Simulation summary

* Ag$_{2}$CO$_{3}$ (silver(I) carbonate) (P2$_{1}$/m, #11), 4 GPa: DFT (LDA) theoretical minimum vertical band gap 1.220 eV
* NaZn2GaO4 (I-42m), -1% biaxial strain in the (110) plane: DFT-r2SCAN (remark: without LO-TO splitting) maximum zone-center phonon frequency (no LO-TO splitting) 657 cm^-1
* Al$_{2}$CuPt (Pmmm, #47): DFT-HSE06 (remark: without LO-TO splitting) maximum zone-center phonon frequency (no LO-TO splitting) 351 cm^-1
* Ca2CoPtN (P4/mmm): DFT-r2SCAN lowest q = 0 optical phonon frequency ν$_{opt}$ (minus sign if imaginary) 44.69 cm^-1
* Ba2SrMgO (P4/mmm): DFT-PBEsol electronic density of states near the Fermi level (within about 0.4 eV) 0.798 states/eV per atom, arithmetic mean of the Voigt and Reuss shear moduli 16.48 GPa, Hill Young's modulus E$_{H}$ 41.89 GPa, maximum zone-centre vibrational frequency of the computational cell 210.9 cm^-1, Voigt-Reuss-Hill Poisson ratio ν$_{VRH}$ 0.271, isotropic aggregate V$_{P}$ 3.535 km/s
* Sc2Se3 (Immm), +1% uniaxial strain along [010]: DFT (LDA) volume 23 Å3/atom
* Co$_{4}$Cr$_{3}$Zn (R$\bar{3}$m, #166): DFT-r2SCAN volume 11 Å3/atom
* K6B2AsP3 (P1): DFT-PBEsol theoretical energy band gap 1.6 eV
* As$_{8}$Ga$_{9}$N (P31m, #157), (10$\bar{1}$0) in-plane biaxial strain of +0.8%: DFT-PBEsol strain energy 1.247 meV per atom, mean biaxial stress (tension positive) 1.216 GPa
* PtNiS4 (C2/m): rVV10 electronic density of states near the Fermi level (within about 0.2 eV) 0.335 states/eV per atom, arithmetic mean of the Voigt and Reuss shear moduli 33.38 GPa, Hill Young's modulus E$_{H}$ 83.98 GPa, Voigt-Reuss-Hill Poisson ratio ν$_{VRH}$ 0.258
* Ba$_{3}$Ca$_{2}$Eu$_{3}$Mg$_{4}$ (I4/mmm, #139): MACE-MPA-0 (machine-learned potential) (remark: not the ground state) speed of sound (shear waves, polycrystal) 1.620 km/s, θ$_{D}$^el 155.7 K
* ordered AlP$_{0.2}$As$_{0.8}$ (I$\bar{4}$, #82): DFT-r2SCAN lowest q = 0 optical phonon frequency ν$_{opt}$ (minus sign if imaginary) 123.3 cm^-1, average κ$_{L}$ at 300 K 54.37 W/(m K), 300 K lattice thermal conductivity (LTC) transverse to the c axis 54.85 W/(m K), lattice thermal conductivity parallel to c (300 K) 53.42 W/(m K), lattice thermal conductivity (κ$_{xx}$ + κ$_{yy}$ + κ$_{zz}$)/3 at 300 K with one isotope per element 54.37 W/(m K)
* HfN$_{2}$Zn (P3m1, #156), uniaxial strain ε = +1.5% along [0001]: PET-MAD-S 1.6 (machine-learned potential) strain energy 2.880 meV per atom, tension-positive uniaxial stress 5.213 GPa
* CaBi2HfO6 (R3): RS-DDH theoretical energy band gap 4.7 eV
* ordered In$_{0.5}$Ga$_{0.5}$Sb (P4/nmm, #129): HISS volume 26 Å3/atom
* CsI$_{6}$LaTl$_{2}$ (R3, #146): DFT-HSE06 theoretical energy band gap 3.9 eV
* HfSeH2 (R3m): rev-vdW-DF2 lowest q = 0 optical phonon frequency ν$_{opt}$ (minus sign if imaginary) 145.1 cm^-1
* K2TlInCl8 (I-4), at 3 GPa: DFT-PBEsol lowest q = 0 optical phonon frequency ν$_{opt}$ (minus sign if imaginary) 36.98 cm^-1, one-third of the trace of the high-frequency dielectric tensor 3.328, static refractive index n(0) averaged over directions 1.824, signed birefringence (n$_{ε}$ − n$_{ω}$) -0.013
* ordered Hf$_{0.5}$Zr$_{1.5}$Ag (P4mm, #99): DFT (LDA) ΔE$_{f}$ -0.1 eV per atom
* IrNi$_{4}$PtRu$_{2}$Si$_{4}$ (I4mm, #107): TPSS electronic density of states near the Fermi level (within about 0.4 eV) 0.795 states/eV per atom, electron spin polarization in an energy window around E$_{F}$ -8.08 %, largest local spin magnetic moment μ$_{spin}$ 0.504 μ_B
* Rb4HI3 (Cmmm): DFT-PBEsol ΔE$_{f}$ -1.2 eV per atom
* GaTaO$_{4}$ (gallium tantalate) (C2/m, #12): SevenNet-l3i5+D3(BJ) (machine-learned potential) arithmetic mean of the Voigt and Reuss shear moduli 59.90 GPa, Hill Young's modulus E$_{H}$ 161.4 GPa, maximum zone-centre vibrational frequency of the computational cell 911.4 cm^-1, Voigt-Reuss-Hill Poisson ratio ν$_{VRH}$ 0.347, isotropic aggregate V$_{P}$ 6.108 km/s, speed of sound (shear waves, polycrystal) 2.956 km/s
* Nb3Rh (Pm-3n): LAK theoretical energy band gap 0.0 eV [experimental value: band gap = 0 eV (a metal, no gap)]
* ordered Hg$_{0.8}$Mg$_{0.2}$S$_{0.8}$Se$_{0.2}$ (R3m, #160): r²SCAN+rVV10 theoretical minimum vertical band gap 0.160 eV